1. Fe5Co2Pt2Ni [P4mm, No. 99]: SevenNet-l3i5 (machine-learned potential) elastic constant C44 78.05 GPa, Poisson's ratio (Hill average) 0.269, longitudinal speed of sound in a polycrystal 3.639 km/s, transverse speed of sound in a polycrystal 2.046 km/s, elastic Debye temperature 293.9 K
2. TaRh5 [Cmmm]: r2SCAN+D3(BJ)-ATM density of states within about 0.2 eV of the Fermi level 0.740 states/eV per atom
3. K2HgSiSSe3 [Cm, No. 8]: DFT-LDA (remark: doubtful: it includes the strain energy of another functional's geometry) formation energy -0.75 eV per atom
4. CeIrGe3 [I4mm, No. 107]: GGA-PBEsol density of states within about 0.2 eV of the Fermi level 1.813 states/eV per atom, spin polarisation near the Fermi level 69.56 %, largest spin moment on one atom 0.543 μB; vs lab value: ordered moment 0.62 μB (for Ce, 1.5 K, powder neutron diffraction)
5. AsH3 (arsine) [Ama2, No. 40]: HSE06+D3(BJ) calculated band gap 4.39 eV
6. Li4UO5 [I4/m, No. 87], under biaxial strain of +2.25% in the (001) plane: r²SCAN lowest optical phonon at the zone centre (negative if imaginary) 126.3 cm⁻¹, mean electronic relative permittivity 3.921, long-wavelength refractive index (mean over directions) 1.980, birefringence (extraordinary less ordinary index) 0.065
7. C11b niobium disilicide: r²SCAN bulk modulus 179 GPa; vs lab value: NbSi2 (P6222): bulk modulus 191.5 GPa (single crystal, resonant ultrasound spectroscopy)
8. Li2EuGeS4 [I-42m], +1.5% biaxial strain in the (100) plane: PET-OMat-S (machine-learned potential) energy relative to the unstrained cell 2.245 meV/atom, mean in-plane stress, positive in tension 1.120 GPa
9. AgCu2Al [Pm, No. 6], uniaxially strained by +1.2% along [010]: GGA-PBEsol volume 13.7 Å³ per atom
10. CdI2-type nickel dioxide, uniaxially strained by +1.6% along [1-100]: HSE06+D3 lattice constant a 2.791 Å, density 4.938 g/cm³, mean distance to the nearest neighbour 1.848 Å, shortest distance from Ni to its first shell of neighbours 1.848 Å, longest distance from Ni to its first shell of neighbours 1.858 Å, mean transverse strain -0.374 %
11. TiMnO3-II, under 7.5 GPa: r²SCAN calculated smallest direct gap 1.542 eV
12. NbIrSi [F-43m, No. 216]: GGA-PBEsol elastic constant C44 105.5 GPa, Poisson's ratio (Hill average) 0.324, longitudinal speed of sound in a polycrystal 5.737 km/s, transverse speed of sound in a polycrystal 2.925 km/s, elastic Debye temperature 379.3 K
13. MnC18N5H16O4 [P-1, No. 2], uniaxially strained by +3% along [001]: PBEsol+DMFT largest lasting moment of a d shell in the paramagnet 3.851 μB, largest instantaneous moment of a d shell 3.945 μB
14. VMnFe4 [F-43m, No. 216], at the lattice parameters of VMoFe4: optB88-vdW (remark: doubtful) density of states within about 0.2 eV of the Fermi level 0.910 states/eV per atom, spin polarisation near the Fermi level -18.85 %, largest spin moment on one atom 3.502 μB
15. Sc2In2P3F3 [C2, No. 5], uniaxially strained by +3% along [010]: GGA-PBEsol electron effective mass 0.23 electron masses
16. WMo5N3 [P3m1, No. 156]: HSE bulk modulus 357 GPa
17. HfTaSe4 [P-3m1, No. 164], under biaxial strain of +0.5% in the (0001) plane: r²SCAN density of states within about 0.2 eV of the Fermi level 0.394 states/eV per atom
18. Nb6C [P-31m, No. 162]: DFT-LDA formation energy 0.04 eV per atom
19. Ar [R-3m], at 2 GPa: PET-MAD-S 1.6+D3(BJ) (machine-learned potential) volume 28.8 Å³ per atom
20. InGaAl2Sb4 [R3m, No. 160]: SevenNet-l3i5 (machine-learned potential) elastic constant C44 13.62 GPa, Poisson's ratio (Hill average) 0.318, Vickers hardness (empirical estimate) 2.362 GPa, longitudinal speed of sound in a polycrystal 3.514 km/s, transverse speed of sound in a polycrystal 1.814 km/s, elastic Debye temperature 191.1 K
21. CuIr7 [Fm-3m, No. 225], under biaxial strain of -1% in the (001) plane: r²SCAN density 21.13 g/cm³, mean distance to the nearest neighbour 2.677 Å, shortest distance from Cu to its first shell of neighbours 2.677 Å, longest distance from Cu to its first shell of neighbours 2.705 Å, strain normal to the (001) plane 1.041 %
22. LaNi7O12 [Im-3, No. 204], under 3 GPa: r²SCAN volume 9.2 Å³ per atom
23. Fe4Co3 [I4/mmm, No. 139]: r²SCAN density of states within about 0.2 eV of the Fermi level 0.462 states/eV per atom, spin polarisation near the Fermi level -43.77 %, largest spin moment on one atom 2.963 μB
24. Re3S3SeTe2 [Cm, No. 8]: sX-LDA (remark: doubtful) calculated band gap 0.18 eV